DFT results

crystal & symmetry & system & functional & remark & result & expt. \\
\hline
CdSnS & P3m1 & -1.2% biaxial strain in the (0001) plane & r2SCAN meta-GGA & - & density of states within about 0.2 eV of the Fermi level 0.316 states/eV per atom; mean Fermi velocity 7.693 10⁵ m/s; energy relative to the unstrained cell 1.270 meV/atom; mean in-plane stress, positive in tension -0.722 GPa & - \\
NiLi4N2 & Immm & - & DFT (PBEsol) & not the ground state & transverse speed of sound in a polycrystal 3.469 km/s; elastic Debye temperature 501.2 K & - \\
GaInP2 & P3m1 & -4.5% biaxial strain in the (0001) plane, other dimensions held & PET-OMAD-S (machine-learned potential) & - & energy relative to the unstrained cell 53.05 meV/atom; mean in-plane stress, positive in tension -9.123 GPa & - \\
Ga2HgRhSr & P4/mmm & - & r2SCAN meta-GGA & - & volume 23.9 Å³/atom & - \\
fcc Co & - & - & WC & - & density of states within about 0.2 eV of the Fermi level 1.134 states/eV per atom; mean Fermi velocity 3.775 10⁵ m/s; spin polarisation near the Fermi level -73.67 %; largest spin moment on one atom 1.691 μB & Co (cubic close-packed (fcc), nanocrystalline, Fm-3m): ordered moment = 1.8 μB (film, 21.6 nm, for Co, 300 K, SQUID magnetometry) \\
AlRu5Ti4 & P4/mmm & - & r²SCAN+rVV10 & - & density of states within about 0.2 eV of the Fermi level 0.228 states/eV per atom & - \\
AgLiSc2S4 & Ima2 & - & MS2 & - & hole mass (harmonic mean over directions) 0.702 m_e & - \\
AgNi2Sc3 & P4/mmm & -2.4% biaxial strain in the (100) plane & r2SCAN meta-GGA & - & density of states within about 0.2 eV of the Fermi level 0.667 states/eV per atom; mean in-plane stress, positive in tension -3.595 GPa & - \\
HfSn3SSe7 & Cm & - & r²SCAN+rVV10 & - & volume 25.9 Å³/atom & - \\
V4AuAlC2 & P-6m2 & - & MACE-MPA-0 (machine-learned potential) & - & bulk modulus 180 GPa & - \\
In4SrBaO8 & Pm & - & DD-RSH-CAM & - & theoretical band gap 4.74 eV & - \\
Sc5Co4Sb & P4/mmm & spins alternating (110) planes & MS-PBEl & - & density of states within about 0.4 eV of the Fermi level 0.545 states/eV per atom; largest spin moment on one atom 0.714 μB & - \\
Pd7Cr3 & C2/m & no spin & DFT (PBEsol) & - & volume 13.6 Å³/atom & - \\
SiSn & P3m1 & - & GFN1-xTB (tight binding) & - & volume 27.3 Å³/atom & - \\
Ni7Rh3 & C2/m & +2% biaxial strain in the (100) plane & DFT (PBEsol) & - & density of states within about 0.2 eV of the Fermi level 1.697 states/eV per atom; spin polarisation near the Fermi level -37.92 %; largest spin moment on one atom 0.696 μB; energy relative to the unstrained cell 11.53 meV/atom; mean in-plane stress, positive in tension 8.220 GPa & - \\
AlGa3In4As8 & P-4m2 & +1.5% uniaxial strain along [110] & r2SCAN meta-GGA & - & theoretical band gap 0.42 eV & - \\
PbZnRh4Sc2 & R-3m & - & HSEsol & - & density of states within about 0.2 eV of the Fermi level 0.122 states/eV per atom & - \\
SbN9 & R-3 & at 2 GPa & HSE12s & - & theoretical smallest direct gap 3.569 eV; median energy of the optical transitions 6.660 eV & - \\
HgS & Pm-3m & - & DFT (PBEsol) & - & volume 19.5 Å³/atom & HgS (F-43m): volume = 25.05 Å³/atom (diffraction) \\
V3Te & I-42m & - & PET-OMAD-S (machine-learned potential) & - & elastic constant C44 47.76 GPa; Poisson's ratio (Hill average) 0.355; longitudinal speed of sound in a polycrystal 5.520 km/s; transverse speed of sound in a polycrystal 2.620 km/s; elastic Debye temperature 353.5 K & - \\
Zr2Ir3CuSi4 & P-4m2 & - & OFR2 & - & volume 15.4 Å³/atom & - \\
Hg3Zn2S5 & I-4m2 & +1% uniaxial strain along [001] & DFT (PBEsol) & - & volume 22.8 Å³/atom & - \\
Ca4H6BrCl & C2/m & +1.5% uniaxial strain along [010] & DFT (PBEsol) & - & theoretical band gap 1.36 eV & - \\
HfPd8 & I4/mmm & - & PET-OMat-S (machine-learned potential) & - & volume 15.7 Å³/atom & - \\
ZnLi2SiS2Te2 & C2 & - & DFT (PBEsol) & - & theoretical band gap 1.71 eV & - \\
Cd3Ag2Au4 & C2/m & -2.4% biaxial strain in the (010) plane, other dimensions held & HSE06 hybrid DFT & - & theoretical band gap 0.00 eV & - \\
Ga4InN2As3 & R3m & -2.4% uniaxial strain along [11-20] & DFT (PBEsol) & - & mean transverse strain 0.820 % & - \\
Mg2HgS2Te & Imm2 & - & DFT (PBEsol) & - & shear modulus (Hill average) 15.18 GPa; Young's modulus (Hill average) 41.31 GPa; Poisson's ratio (Hill average) 0.361; longitudinal speed of sound in a polycrystal 3.878 km/s; transverse speed of sound in a polycrystal 1.810 km/s & - \\
NbTaB4 & Cmmm & - & PET-OMat-S (machine-learned potential) & - & shear modulus (Hill average) 205.8 GPa; Young's modulus (Hill average) 496.0 GPa; highest zone-centre vibration of the computed cell 778.4 cm⁻¹; energy relative to the P6/mmm order 0.857 meV/atom; Poisson's ratio (Hill average) 0.205; longitudinal speed of sound in a polycrystal 7.657 km/s & - \\
C6H4Br2O2S & Pc & -2% biaxial strain in the (001) plane & HSE06+D3(BJ) & - & electron effective mass 0.98 m_e & - \\
montroydite (HgO) & - & -1.6% uniaxial strain along [010] & rev-vdW-DF2 & - & hole mass (harmonic mean over directions) 1.264 m_e; median energy of the optical transitions 4.905 eV; energy relative to the unstrained cell 0.728 meV/atom; uniaxial stress, positive in tension -0.718 GPa & - \\
CaSc2Ni & P4/mmm & - & MACE-MPA-0 (machine-learned potential) & - & lowest optical phonon at the zone centre (negative if imaginary) 88.07 cm⁻¹ & - \\